Calculated properties

We ran HSE06+D3 on orthorhombic PdS2 (temperature: 300) and found that its BTE-calculated κ_latt in the direction of easiest heat flow at 300 K (DFT-HSE06) is 51.69 W/m-K, its average isotopically pure lattice thermal conductivity at 300 K (BTE, HSE06) is 35.08 W/m-K, its proportion of heat-carrying phonon scattering due to 4-phonon interactions at 300 K (Peierls-Boltzmann equation, HSE06 hybrid functional) is 7.4 %, its phonon mean free path at which the normalized cumulative κL reaches 0.5 (BTE with HSE06, T = 300 K) is 144.5 nm, its HSE06 lattice thermal conductivity in the a direction at 300 K from the phonon BTE is 42.93 W/m-K and its lattice thermal conductivity along the b axis at 300 K from the Boltzmann transport equation with HSE06 is 51.69 W/m-K.
We ran r2SCAN+U on Li2Ti3O6 (Fdd2, orthorhombic) and found that its calculated minimum vertical gap between the valence and conduction bands is 0.26 eV.
We ran HSE06 on YTiSbO6 (P312, trigonal) and found that its mean atomic volume is 12.4 Å3/atom.
When Ga2TeSe2 (I4_1md, tetragonal) is calculated with HSE06, the calculated minimum vertical gap between the valence and conduction bands is 2.68 eV.
When the (100) K2AgAu surface (Amm2, orthorhombic) is calculated with r2SCAN, the surface formation energy is 0.29 J m-2.
We ran anisotropic Eliashberg theory in r2SCAN on CaPdIn (Pnma, orthorhombic) and found that its anisotropic Eliashberg Tc (r2SCAN, with any spin-orbit correction) is 0.0 K.
When Sr2SnBi2 (Immm, orthorhombic) is calculated with r2SCAN+rVV10, from the Fermi surface, the average plasma frequency is 3.99 eV.
We ran Boltzmann equation in r2SCAN on SrMg3SnN4 (Cm, monoclinic) and found that its proportion of κL due to wave-like phonon tunnelling at 300 K (Boltzmann equation, r2SCAN) is 3.44 %, its ratio of κL in the most conductive direction to that in the least conductive at 300 K (Boltzmann transport, r²SCAN) is 2.45, its r2SCAN BTE phonon thermal conductivity κph in the direction of poorest heat conduction at 300 K is 3.66 W/m-K, its average phonon linewidth-to-frequency ratio at 300 K from the Boltzmann transport equation with r2SCAN is 1.43 % and its Tr(κL)/3 (r2SCAN, T = 300 K) is 5.69 W/m-K.
When the (104) Sc3TiPd4 surface (P4/mmm, tetragonal) is calculated with r2SCAN, the surface formation energy is 1.31 J m-2.
We ran r2SCAN on OsAl (Pm-3m, cubic) and found that its ΔHf is -0.44 eV per atom. Experiment gives it a formation enthalpy of -77 kJ/mol (powder, direct synthesis calorimetry).
When Ba3Si2B6O16 (P-1, triclinic) is calculated with r2SCAN+rVV10, the shear modulus of elasticity is 54 GPa and the modulus of elasticity in tension is 136 GPa.
When the (131) FePt5 surface (Cmmm, orthorhombic) is calculated with r2SCAN, the work function Φ is 5.44 eV.